According to DFT (PBEsol), triclinic AuClI2Rb4 in #2 has a formation energy of -1.32 eV per atom.
At the DFT (r2SCAN) level, monoclinic Fe-Sn-Pb compound Fe10SnPb in #12 shows a formation energy of 0.14 eV per atom.
At the DFT (PBEsol) level, trigonal rubidium sodium lead antimonide RbNaPb2Sb2 in #156 shows a formation energy of -0.23 eV per atom.
At the rSCAN level, Cs2YScTe4 in P-3m1 (remark: doubtful: it includes the strain energy of another functional's geometry) shows a formation energy of -1.54 eV per atom.
At the TM level, BaMg2Ag4 in I4/mmm shows a formation energy of -0.14 eV per atom.
According to hybrid DFT (HSE06), monoclinic Na2S3Si in #12 has a formation energy of -1.07 eV per atom.
According to DFT (r2SCAN), tetragonal cadmium chromium nickel oxide Cd5CrNi2O8 in #123 has a formation energy of -1.19 eV per atom.
At the DFT (r2SCAN) level, cubic strontium titanium lead oxide SrTiPb2O6 in #216 shows a formation energy of -2.22 eV per atom.
At the DFT (r2SCAN) level, orthorhombic Ta-V-Ir-Co compound TaV3Ir2Co4 in #31 shows a formation energy of -0.22 eV per atom.
According to DFT (PBEsol), orthorhombic lanthanum antimonide LaSb2 in #65 has a formation energy of -0.90 eV per atom. In the lab, LaSb2 (Cmce) shows a formation enthalpy of -276 kJ/mol (300 K, direct-reaction isoperibol calorimetry).
At the DFT (r2SCAN) level, tetragonal hafnium tantalum germanide Hf2TaGe2 in #127 shows a formation energy of -0.70 eV per atom.
At the PET-MAD-S 1.6 (machine-learned potential) level, monoclinic thallium strontium zinc sulfide Tl2SrZn2S4 in #12 shows a formation energy of -1.11 eV per atom.
According to DFT (r2SCAN), tetragonal neptunium ruthenium germanide NpRu2Ge2 in #139 has a formation energy of -0.51 eV per atom.
At the AM05 level, orthorhombic hafnium cobalt nickel silicide HfCoNiSi2 in #66 (remark: doubtful: it includes the strain energy of another functional's geometry) shows a formation energy of -0.84 eV per atom.
According to hybrid DFT (HSE06), trigonal Fe-Co-Pd compound Fe3Co4Pd3 in #156 (remark: doubtful: it includes the strain energy of another functional's geometry) has a formation energy of -0.10 eV per atom.
At the hybrid DFT (HSE06) level, orthorhombic W-Ni compound WNi3 in #59 shows a formation energy of 0.05 eV per atom.